Computed values

BaMoAsO6 (P312) was studied in HSE06, where its lowest zone-center optical phonon frequency (negative if imaginary) equals 86.12 cm^-1.
Pb5S4Se (I4/mmm) was studied in PBEsol, where its Voigt–Reuss–Hill shear modulus equals 32.21 GPa, its isotropic Young's modulus in the Voigt–Reuss–Hill (VRH) scheme equals 81.62 GPa, its elastic stiffness constant C11 equals 99.58 GPa, its elastic stiffness constant C12 equals 60.79 GPa and its elastic stiffness constant C13 equals 14.79 GPa.
Within PBEsol+U, silver tantalate (R-3c) is found to have a mean atomic volume of 11.9 Å3/atom. Experiment gives AgTaO3 (R3c) a volume of 12.10 Å³/atom (diffraction).
silver sesquioxide (Fdd2) ((100) in-plane biaxial strain of -2%) was studied in PBEsol+D3, where its calculated E_gap equals 0.52 eV.
Within r2SCAN, MgCdO2 (C2/c) is found to have a formation enthalpy of -1.91 eV atom⁻¹.
Within r2SCAN, wurtzite-derived zinc silicon nitride ((001) in-plane biaxial strain of +0.5%) is found to have a longest Zn–X distance (X = first-shell neighbor) of 2.064 Å and a strain along the (001) plane normal of -0.231 %.
ZrTaSi2 (P21/m) was studied in HSE06, where its lowest zone-center optical phonon frequency (negative if imaginary) equals 100.4 cm^-1.
Within TPSS, Y3ScC2Te2 (P3m1) (remark: doubtful: it includes the strain energy of another functional's geometry) is found to have a formation enthalpy of -1.03 eV atom⁻¹.
NaAcPb2Se2S2 (Imm2) was studied in optB88-vdW, where its directionally averaged hole effective mass (harmonic mean) equals 0.161 m_0.
Sc3Hf2ZrIr6 (C2/m) was studied in r2SCAN, where its formation enthalpy equals -1.05 eV atom⁻¹.
Within optB88-vdW, PbSe2 (I4/mcm) (-1.5% uniaxial strain along [100]) is found to have a strain energy of 0.449 meV/atom and a tension-positive uniaxial stress of -0.316 GPa.
Within AM05, ZrTaRu (I4mm) is found to have an in-plane ρ0 × λ (⊥ c) of 12.52 10⁻¹⁶ Ω m² and a ρλ product along [001] of 24.33 10⁻¹⁶ Ω m².
Within PET-MAD-S 1.6 (machine-learned potential), Cu2In2Sn (P-3m1) is found to have a formation enthalpy of 0.06 eV atom⁻¹.
Within HISS, W2OF8 (C2/m) (+2.4% biaxial strain in the (001) plane) is found to have a calculated direct band gap of 1.747 eV.
Within r2SCAN, HfMoN2 (Pmma) is found to have a ρ(300 K) of 30.0 μΩ·cm.
LiBiCl6 (P312) was studied in HSE06, where its conduction-band effective mass equals 0.61 m_0.